Simulation summary

orthorhombic CaTiH$_{5}$ (No. 74) was studied in r2SCAN+D3(BJ), where its total magnetic moment per atom equals 0.14 μ_B/atom.

tetragonal CsK$_{2}$MnSe$_{4}$ (No. 121) (spin spiral with a rotation angle of 120°) was studied in PBEsol, where its total magnetic moment per atom equals 0.00 μ_B/atom.

Within PBEsol, tetragonal YMnCoGe$_{2}$ (No. 119) is found to have a total magnetic moment per atom of 0.48 μ_B/atom.

Within r2SCAN-L, triclinic C$_{10}$H$_{8}$Cl$_{2}$CuI$_{2}$N$_{2}$ (No. 2) (uniaxial strain ∥ [100]: +0.5%) is found to have a total magnetic moment per atom of 0.04 μ_B/atom.

monoclinic PbCuF$_{4}$ (No. 12) was studied in optPBE-vdW, where its total magnetic moment per atom equals 0.17 μ_B/atom.

Within PBEsol+SOC, tetragonal Hf$_{2}$FeIn (No. 123) is found to have a total magnetic moment per atom of 0.00 μ_B/atom.

Within LDA, hexagonal MnNiSi (No. 194) is found to have a total magnetic moment per atom of 0.63 μ_B/atom. Experiment gives MnNiSi (orthorhombic Co2P type, Pnma) a saturation moment per atom of 0.837 μB (powder, Faraday method).

Within r2SCAN, monoclinic LiY$_{2}$RuO$_{6}$ (No. 14) (in the unit cell of LiLa$_{2}$RuO$_{6}$) is found to have a total magnetic moment per atom of 0.30 μ_B/atom.

hexagonal Ba$_{2}$PdNiSb$_{2}$ (No. 187) was studied in HISS (remark: doubtful: the run may have ended in a false, metastable or unconverged electronic or spin state), where its total magnetic moment per atom equals 0.06 μ_B/atom.

orthorhombic CoSeS (No. 31) (FM state) was studied in optPBE-vdW, where its total magnetic moment per atom equals 0.11 μ_B/atom.

tetragonal Pt$_{2}$NiZn (No. 139) (AFM stacking of FM (110) layers) was studied in HISS, where its total magnetic moment per atom equals 0.00 μ_B/atom.

Within r2SCAN, rhombohedral NaFeO$_{2}$ (No. 166) (in the unit cell of NaCoO$_{2}$) is found to have a total magnetic moment per atom of 1.25 μ_B/atom. In experiments on unstrained NaFeO2 (R-3m), the saturation moment per atom is 1.25 μB (in a saturating field, pulsed-field magnetization to 25 T).

MnO (R-3m) (-1.2% biaxial strain in the (0001) plane) was studied in r2SCAN, where its total magnetic moment per atom equals 0.00 μ_B/atom.

monoclinic Ru$_{2}$Co$_{2}$Ni$_{5}$ (No. 12) was studied in BEEF-vdW, where its total magnetic moment per atom equals 0.59 μ_B/atom.

Within r2SCAN, Fe2CoCuB4 (Imm2) (-1.6% uniaxial strain parallel to [100]) is found to have a total magnetic moment per atom of 0.27 μ_B/atom.

Within BLYP, NiVO4 (P2/c) (on the lattice of FeVO4) is found to have a total magnetic moment per atom of 0.17 μ_B/atom.

hexagonal NiCo$_{5}$Ge$_{3}$ (No. 193) (at 6 gigapascals) was studied in LDA (VWN) (remark: doubtful: the smearing may have much effect on the result), where its total magnetic moment per atom equals 0.00 μ_B/atom.

Within LDA, tetragonal Fe$_{4}$Pt (No. 87) (uud state) is found to have a total magnetic moment per atom of 0.40 μ_B/atom.

monoclinic Co$_{3}$FeSe$_{4}$S$_{4}$ (No. 12) was studied in rVV10, where its total magnetic moment per atom equals 0.12 μ_B/atom.

Within TM, monoclinic Ti$_{3}$Se$_{4}$ (No. 12) (remark: doubtful) is found to have a total magnetic moment per atom of 0.07 μ_B/atom.

trigonal Co$_{2}$PtNi$_{3}$ (No. 156) ((0001) plane strained biaxially by -3.6%, remaining dimensions unchanged) was studied in r2SCAN, where its total magnetic moment per atom equals 1.00 μ_B/atom.

Within r2SCAN-L, tetragonal VAg$_{3}$ (No. 139) (remark: not the ground state) is found to have a total magnetic moment per atom of 0.72 μ_B/atom.

tetragonal LaFe$_{2}$Zn$_{2}$C (No. 123) was studied in r2SCAN+SOC, where its total magnetic moment per atom equals 0.68 μ_B/atom.

monoclinic MnCoPdAu$_{6}$ (No. 8) was studied in HSE06 (remark: doubtful: the cells may be in different spin or electronic states, so their differences needn't come from the stated change), where its total magnetic moment per atom equals 0.75 μ_B/atom.

FeCo10Ni (Pmm2) (at 15 GPa) was studied in HSE06, where its total magnetic moment per atom equals 1.85 μ_B/atom.

tetragonal RhCo$_{3}$Ag$_{3}$Au (No. 115) (in the unit cell of RhCo$_{3}$Ag$_{3}$Cu) was studied in WC, where its total magnetic moment per atom equals 0.75 μ_B/atom.

Within vdW-DF-cx, VPtAl (P63/mmc) is found to have a total magnetic moment per atom of 0.00 μ_B/atom.

tetragonal BeMnSe$_{2}$ (No. 122) was studied in LDA, where its total magnetic moment per atom equals 0.00 μ_B/atom.

orthorhombic CuCo$_{5}$ (No. 65) (+2.25% isotropic strain within the (100) plane) was studied in PBEsol+SOC, where its total magnetic moment per atom equals 1.38 μ_B/atom.

trigonal TiV$_{3}$S$_{2}$Se$_{4}$Te$_{2}$ (No. 156) was studied in LDA, where its total magnetic moment per atom equals 0.16 μ_B/atom.

Within r2SCAN+rVV10, tetragonal Mn$_{6}$GaGe (No. 123) (+2% isotropic strain within the (100) plane) is found to have a total magnetic moment per atom of 0.46 μ_B/atom.

Within LDA, tetragonal Ca$_{2}$FeO$_{3}$Cl (No. 129) is found to have a total magnetic moment per atom of 0.62 μ_B/atom.